According to rigid-ion Morse (force field), magnesium metasilicate (#8) (remark: doubtful: it relaxed to a cell whose proportions differ from the given one's by over 8%; without LO-TO splitting) has a maximum zone-center phonon frequency (no LO-TO splitting) of 964 cm^-1. In experiments on MgSiO3 (R-3), the highest zone-centre phonon is 802 cm⁻¹ (powder, 293 K, Raman spectroscopy).